DFT results

The (110) facet of tetragonal La₄AgIn (P4/mmm) (11.1 Å thick film) was studied in r2SCAN meta-GGA, where its density of states within about 0.2 eV of the Fermi level equals 1.148 states/eV per atom.

Within revTPSS, Bi substituting for Si in alpha-quartz SiO2 (P3221) (1 in 9) is found to have a net spin moment of the cell of 1 μB and a largest spin moment on one atom of 0.283 μB.

Within HSE06 hybrid DFT, the (100) facet of tetragonal CoCu₅Al (I4mm) (5.2 Å thick film) is found to have a computed band gap of 0.00 eV.

When Bi2O2Te (I4/mmm) is measured, a = 3.98, c = 12.7 Å (tetragonal layered). Within DFT (PBEsol), tetragonal Bi₂O₂Te (I4/mmm) is found to have a lattice constant a of 3.968 Å and a lattice constant c of 12.62 Å.

N substituting for O (site 3 of 4) in Mg6CdZnO8 (C2/m) (6.25% N) was studied in r2SCAN meta-GGA, where its net spin moment of the cell equals 1 μB and its largest spin moment on one atom equals 0.608 μB.

tetragonal V₄MoMn₅ (P4/mmm) was studied in DFT (PBEsol), where its lowest optical phonon at the zone centre (negative if imaginary) equals 75.33 cm⁻¹.

Within r2SCAN meta-GGA, orthorhombic Co₃IrAlGa₃ (Pmmm) (remark: doubtful: the cells may be in different spin or electronic states, so their differences needn't come from the stated change) is found to have a formation energy of -0.32 eV per atom.

Within MGGAC, Sb substituting for Si (site 1 of 2) in LaYSiO5 (Pc) (1 in 4) is found to have a net spin moment of the cell of 1.008 μB and a largest spin moment on one atom of 0.222 μB.

Within DFT-LDA, the (100) facet of tetragonal CaNiSb₂ (P4/nmm) (10.8 Å thick film) (remark: doubtful: it includes the strain energy of another functional's geometry) is found to have a surface energy of 0.93 J/m².

Within WC, Cs2TeI4 (I4/mmm) is found to have a computed band gap of 1.46 eV.

In the lab, GeBi2Te4 (R-3m) shows a = 4.28, c = 39.2 Å (diffraction). Within r²SCAN+rVV10, rhombohedral GeBi₂Te₄ (R-3m) is found to have a lattice constant a of 4.330 Å and a lattice constant c of 42.08 Å.

Within TASK, the (110) surface of Ta2WMn (P4/mmm) (6.6 Å film) is found to have a computed band gap of 0.00 eV.